| crystal | space group | expt. | method | volume per atom [Å³/atom] |
|---|---|---|---|---|
| tetragonal YCoC | No. 123 | - | r²SCAN | 15.3 |
| Cs4SiTe4 | P-43n | volume 47.64 Å³/atom (293 K, diffraction) | SCAN | 48.9 |